Simulation summary

| Crystal | Symmetry | System | Method | Remark | Result | expt. |
|---|---|---|---|---|---|---|
| cubic zinc chromite | Fd-3m | - | HSE06+D3 | of the electrons alone, at long wavelengths | refr. index 2.09; birefringence Δn 0.000 | - |
| rutile ZnF2 | P42/mnm | - | PBE | - | cell parameter a 4.801 Å; c 3.174 Å | a = 4.72, c = 3.14 Å (rutile) |
| CsSc(SeO3)2 | Pnma | - | PBE | - | E_f -1.7 eV/atom | - |
| delta-tantalum nitride | Fm-3m | - | RPBE | - | E_f -0.6 eV/atom | TaN (phase not stated): formation enthalpy = -252 kJ/mol (298 K) |
| orthorhombic tetraindium tritelluride | Pnnm | - | vdW-DF3-opt2 | - | volume per atom 32 Å³/atom | volume = 31.62 Å³/atom (diffraction) |
| cubic PrRu4P12 | Im-3 | - | SCAN | - | E_f -0.7 eV/atom | - |
| CeCo3B2 | P6/mmm | - | r2SCAN+rVV10 | - | total magnetic moment per atom 0.0 μB per atom | - |
| tetragonal ordered In0.5Al0.5P | I-42d | at the r2SCAN geometry | G₀W₀@r2SCAN, plus r2SCAN's shift by spin-orbit coupling | - | calculated smallest direct gap 2.55 eV | In0.5Al0.5P (zincblende random alloy, F-43m): smallest direct gap = 2.6 eV (film, low-temperature optical absorption) |
| paraelectric antimony sulfoiodide | Pnma | - | r2SCANh | - | calculated band-gap energy 2.4 eV | band gap = 1.89 eV (paraelectric orthorhombic Pnma, single crystal, 300 K, optical absorption spectroscopy) |
| tetragonal CsAuI3 perovskite | I4/mmm | - | r2SCAN+D3 | - | cell parameter a 8.257 Å; c 12.074 Å | a = 8.285, c = 12.085 Å (tetragonal distorted perovskite, single crystal, 298 K, single-crystal X-ray diffraction) |
| h-terbium indate | - | - | r2SCANh | 4f levels left out | calculated band-gap energy 3.4 eV | - |
| tetragonal lithium gadolinium fluoride | I41/a | - | HSE06 | - | calculated smallest direct gap 9.99 eV | - |